DFT results

We ran vdW-DF3-opt1 on Ir2PbGa2 in P63/mmc and found that its theoretical band gap is 0.00 eV.

When Ga4Ni3CoIr4Fe2Zr2 in #42 is calculated with GGA-PBEsol, the cell volume per atom is 13.5 Å³ per atom.

We ran GGA-PBEsol on Y4CaSrO8 in #216 and found that its harmonic average of the effective mass of holes over crystal directions is 1.551 m0.

When In2Au8Sb in #12 is calculated with GGA-PBEsol, the crystal density is 15.00 g cm⁻³, the average nearest-neighbor distance ⟨dNN⟩ is 2.788 Å, the unit-cell parameter a is 8.004 Å, the b-axis lattice constant is 13.03 Å, the c-axis lattice parameter is 5.464 Å and the conventional unit-cell parameter β is 131.5 °.

We ran r2SCAN+D3(BJ) on C2N2Te3 in #62 ((100) biaxial strain, ε = +2.4%) and found that its longest Te–neighbour distance in the first coordination sphere is 2.735 Å and its strain perpendicular to the (100) plane is -1.752 %.

We ran GGA-PBEsol on Pt2Ag3Fe4 in #44 and found that its cell volume per atom is 14.1 Å³ per atom.

We ran PET-MAD-S 1.6 (machine-learned potential) on AlB4P3As2 in #160 and found that its bulk modulus K is 122 GPa.

When double perovskite tricalcium tungstate ((100) biaxial strain, ε = +0.5%) is calculated with r²SCAN, the cell volume per atom is 13.0 Å³ per atom. In experiments on unstrained Ca3WO6 (P21/c), the volume is 12.91 Å³/atom (diffraction).

We ran HSE06 on Cs2LaYO4 in P2/m and found that its onset of the high-absorption region (α ≥ 10/μm) is 6.053 eV, its optical reflectivity at a wavelength of 589 nm is 9.684 %, its n(589 nm) is 1.904, its 589 nm extinction coefficient is 0.000, its n(193 nm) is 2.392 and its 193 nm extinction coefficient is 0.231.

We ran mBEEF on molybdenum iron boride in #127 (+2.4% biaxial strain parallel to (110), zero out-of-plane strain) and found that its optical reflectivity at a wavelength of 589 nm is 56.62 %, its n(589 nm) is 3.434, its 589 nm extinction coefficient is 3.465, its n(193 nm) is 1.690 and its 193 nm extinction coefficient is 2.548.

When CdCs4As2 in #166 is calculated with GW (G0W0@HSE06), the theoretical band gap is 1.61 eV.

We ran r²SCAN on CuMgKSe2 in #13 and found that its harmonic average of the effective mass of holes over crystal directions is 1.179 m0.

We ran rVV10 on C26H18Se2 in #2 (under 0.5 GPa) (remark: doubtful: the cell isn't fully relaxed) and found that its theoretical band gap is 1.77 eV.

We ran r²SCAN on β-cristobalite SiO2 in I-42d (-2.4% biaxial strain in the (100) plane) and found that its cell volume per atom is 14.2 Å³ per atom. In experiments on unstrained SiO2 (P3221), the volume is 13.03 Å³/atom (diffraction).

We ran LDA on NaZnSb in P4/nmm (+3% biaxial strain in the (001) plane, other dimensions held) and found that its density of states N(E) averaged over approximately EF ± 0.2 eV is 0.178 states/eV per atom, its strain energy is 11.56 meV/atom and its mean in-plane normal stress in the tension-positive convention is 2.430 GPa.

We ran MACE-MPA-0 (machine-learned potential) on CoOs4Hf5 in #123 and found that its bulk modulus K is 210 GPa.

We ran HSE06+D3 on elemental chlorine in #64 (under 6 GPa) (remark: without LO-TO splitting) and found that its highest optical phonon frequency at Γ is 549 cm^-1. Measurements on Cl (Cmce) at ambient pressure find a highest zone-centre phonon of 540 cm⁻¹ (15 K, Raman spectroscopy).

When Ti3HfO8 in #71 (uniaxial [100] strain of +1.6%) is calculated with GFN1-xTB (tight binding), the cell volume per atom is 9.8 Å³ per atom.

We ran GW (G0W0@r2SCAN) on Hg5Cd3O8 in #1 (under 6 GPa) and found that its theoretical band gap is 1.45 eV.

When CoIr7 in #225 is calculated with SevenNet-l3i5 (machine-learned potential), the lowest optical phonon frequency at Γ (imaginary shown as negative) is 73.88 cm^-1.

When Al5Ag4Ni in #156 is calculated with mBEEF (remark: doubtful: it includes the strain energy of another functional's geometry), the E_f is -0.15 eV per atom.

When NbO in I-4m2 is calculated with r2SCAN+SOC, the density of states N(E) averaged over approximately EF ± 0.4 eV is 0.623 states/eV per atom.

We ran mBJ on lead(II) oxalate in #15 and found that its theoretical band gap is 4.14 eV.

When VRu2O6 in #113 is calculated with GGA-PBEsol, the lowest optical phonon frequency at Γ (imaginary shown as negative) is 124.2 cm^-1.